Computed values

Calculations on a (114)-oriented surface of Tb$_{2}$PtAl$_{4}$Si$_{2}$ (I4/mmm) with r²SCAN yield a work function φ of 4.30 eV.

With r²SCAN+rVV10, we obtain for Th$_{4}$Os$_{2}$I$_{3}$ (P$\bar{3}$m1) an E$_{form}$ of -0.92 eV/atom.

Calculations on the (0001) surface of LiGdTe2 (R-3m) with r²SCAN+rVV10 yield a surface energy per unit area of 0.34 J m⁻².

Calculations on Be$_{16}$Si$_{16}$SbAs$_{15}$P$_{16}$ (P1) with r²SCANh yield a net magnetization of 0.00 μB/atom.

Calculations on a (012)-oriented surface of Mg$_{4}$Mn$_{5}$Te$_{3}$O$_{18}$ (P$\bar{1}$) with r²SCAN yield a surface energy per unit area of 1.12 J m⁻².

Calculations on MgHg$_{3}$S$_{4}$ (I$\bar{4}$2m) with the study of doping limits (r²SCAN+rVV10, against HSE06's band edges) yield a p-type pinning level E$_{pin}$ − E$_{VBM}$ of 0.36 eV, an n-type doping limit below the conduction band minimum of -0.41 eV and a lower of the n-type and p-type doping limits of -0.41 eV.

When Ta2Te3 (C2/m) is measured, the volume is 25.83 Å³/atom (diffraction). Calculations on Ta2Te3 (C2/m) with vdW-DF3-opt2 yield a V/N of 26.1 Å³/atom.

With r²SCAN+D4, we obtain for AgP$_{3}$Se$_{6}$ (C2) a V/N of 24.1 Å³/atom.

With r²SCAN, we obtain for a (001)-oriented surface of NaDyO$_{2}$ (C2/c) (remark: 4f levels left out) an ionisation energy of 4.40 eV.

With r²SCAN, we obtain for BaYCuSe$_{3}$ (Cmcm) a V/N of 25.9 Å³/atom.

With PBEsol, we obtain for Hf3InN (Cmcm) an E$_{form}$ of -0.94 eV/atom.

With HSEsol, we obtain for Ag2ZnSnTe3S (Cm) a V/N of 28.6 Å³/atom.

With r²SCAN, we obtain for LiSmO$_{2}$ (P2$_{1}$/c) (remark: 4f levels left out) a computed energy band gap of 4.20 eV.

With r²SCAN+rVV10, we obtain for Ca$_{3}$Al$_{2}$As$_{4}$ (C2/c) a V/N of 23.9 Å³/atom.

With r²SCAN, we obtain for Fe$_{2}$Ga$_{3}$ (P$\bar{3}$m1) a V/N of 14.7 Å³/atom.

With r²SCAN, we obtain for Sc$_{2}$Ir$_{6}$B (Fm$\bar{3}$m) a ρ of 16.20 g/cc, an energy relative to the most stable decomposition products of -116 meV atom⁻¹, an atomization energy per atom of 7.16 eV/atom and a N(E$_{F}$) of 0.39 per eV per atom.